First-principles data

crystal  symmetry  system  method  remark  result  observed
LiAlO2  P41212  -  optB86b-vdW  -  energy of formation -2.9 eV per atom  formation enthalpy = -1188.7 kJ/mol (γ, 298.15 K, solution calorimetry)
scacchite (manganese dichloride)  #166  -  RPBE  -  energy of formation -1.1 eV per atom  formation enthalpy = -481.3 kJ/mol (scacchite, 298.15 K)
KH (potassium hydride)  #225  -  r2SCAN  -  volume 23 Å³ per atom  volume = 23.15 Å³/atom (diffraction)
gamma-cuprous bromide  #216  -  BEEF-vdW  without LO-TO splitting  top optical phonon 103 cm⁻¹  highest zone-centre phonon = 135 cm⁻¹ (77 K, inelastic neutron scattering)
BaEu2ZnO5  #62  -  PBE0  -  energy of formation -2.6 eV per atom  -
rocksalt dysprosium arsenide  -  -  PBE+D3  -  lattice constant a 5.743 Å  a = 5.789 Å (NaCl structure)
perovskite YTiO3  -  -  r²SCAN0  -  bulk modulus 200 GPa  bulk modulus = 163 GPa (GdFeO3-type perovskite, isothermal, from high-pressure compression)
scheelite-type BaMoO4  I41/a  -  BLYP  -  electronic permittivity 3.37  -
HoVO4 (holmium orthovanadate)  #141  -  rev-vdW-DF2  -  bulk modulus 141 GPa  bulk modulus = 143 GPa (powder, high-pressure X-ray diffraction in argon)
Bi4GeTe7  #164  -  vdW-DF2  -  lattice constant a 4.589 Å; lattice constant c 25.420 Å  a = 4.356, c = 23.928 Å (powder X-ray diffraction)
hcp magnesium metal  #194  -  PBE  the same as without the splitting, since it has no polar mode  highest phonon at Γ with LO-TO splitting 248 cm⁻¹  -
GaMo4S8  #216  -  PBE+U  -  spin moment of Mo 2.07 μB  -
rocksalt barium selenide  #225  -  PBE  -  energy of formation -2.1 eV per atom  formation enthalpy = -378.7 kJ/mol (powder, 298.15 K, aqueous solution calorimetry)
BaMnO3 (barium manganite)  #186  -  AM05  -  spin moment of Mn 2.10 μB  BaMnO3 (hexagonal, P63/mmc): ordered moment = 3 μB (for Mn, 1.8 K)
delafossite PdCrO2  -  -  r²SCAN+D3  -  isotropic shear modulus 72.4 GPa; isotropic Young's modulus 193 GPa; isotropic Poisson's ratio 0.334; elastic constant C11 260 GPa; elastic constant C12 109 GPa; elastic constant C13 143 GPa  -
KI  Fm-3m  on the r2SCAN+rVV10 structure  G0W0 from r²SCAN  -  calculated band gap 6.6 eV  band gap = 6.34 eV (rock salt, mostly low-temperature values)
α-manganese molybdate  -  -  HSE06+D3  D3 may have made this false  volume 14 Å³ per atom  volume = 14.23 Å³/atom (diffraction)
CoB  Pnma  -  HSE06+D3  -  calculated least direct gap 0.07 eV  -
Tl2Hg3Te4  #15  after r2SCAN+rVV10 structural relaxation  HSE06  -  calculated least direct gap 1.31 eV  optical gap = 0.9 eV (at an unstated temperature)
CaAl2Si2O7(OH)2·H2O  Cmcm  -  revPBE  -  energy of formation -2.2 eV per atom  formation enthalpy = -4869.1 kJ/mol for CaAl2Si2O7(OH)2(H2O) (lawsonite, 298 K)
cyanospinel potassium tetracyanocadmate  -  -  r2SCAN  -  bulk modulus 17 GPa  -
BaFeSi4O10  #130  -  vdW-DF3-opt2  in its own antiferromagnetic order  net moment 0.0 μB per atom  -
α-arsenic(III) telluride  #12  -  optB88-vdW, Reuss's bound, as under hydrostatic pressure  -  bulk modulus 23 GPa  bulk modulus = 24 GPa (powder, high-pressure X-ray diffraction)
In6S7 (hexaindium heptasulfide)  #11  -  HSE06  -  calculated least direct gap 0.92 eV  band gap = 0.93 eV (optical band-edge spectroscopy)
rocksalt tin monotelluride  #225  -  PET-OMAD, harmonic, on a structure that the potential relaxed and DFT didn't  without LO-TO splitting  top optical phonon 32 cm⁻¹  zone-centre TO phonon = 3.2 meV (rock salt, 4 K)
AlO(OH) (aluminum oxide hydroxide)  #31  -  AM05  -  bulk modulus 171 GPa  bulk modulus = 162.9 GPa (single crystal, Brillouin scattering)
Heusler Ru2HfSn  Fm-3m  -  B3LYP  -  calculated least direct gap 0.56 eV  -
pyrite-type rhodium diselenide  -  -  r2SCAN  -  energy of formation -0.5 eV per atom  -
orthorhombic thulium orthoferrite  -  -  PBE0  -  static permittivity 26  -
FeB-type hafnium monosilicide  -  -  rVV10  -  volume 17 Å³ per atom  volume = 16.97 Å³/atom (diffraction)
Nb3Se5Cl7  #11  -  PBE+D3  -  energy of formation -1.1 eV per atom  -
Na2Mg(CO3)2  R-3  -  r²SCAN+D3  -  elastic constant C33 113 GPa; elastic constant C44 27.0 GPa; elastic constant C66 70.8 GPa  -